DFT results

At the hybrid DFT (HSE06) level, Eu$_2$OsH$_6$ (space group Fm$\bar{3}$m) shows a computed band gap of 2.06 eV.
At the hybrid DFT (HSE06) level, ZnBeO2 (space group I-42d) shows a computed band gap of 4.62 eV.
When CdSe0.8Te0.2 (alloy, P63mc) is measured, the band gap is 1.56 eV (film, optical absorption). At the hybrid DFT (HSE06) level, Cd5TeSe4 (space group I-4) shows a computed band gap of 1.45 eV.
According to r2SCAN+U, Ba$_3$V$_2$O$_7$ (space group I4/mmm) has a computed band gap of 0.72 eV.